K2Ni(CO3)2·4H2O (P21/c): calculated and measured properties

### Volume
| source | value | notes |
|---|---|---|
| r2SCAN+U+rVV10 | 9.76 Å³/atom | calculated |
| expt. | 10.17 Å³/atom | 293 K, diffraction |